Compound & Space group & expt. & Functional & Remark & Volume [Å³/atom] \\
\hline
Ba2LaRuO6 & P-1 & volume = 15.59 Å³/atom (diffraction) & HSE06 hybrid DFT & not the ground state & 15.5 \\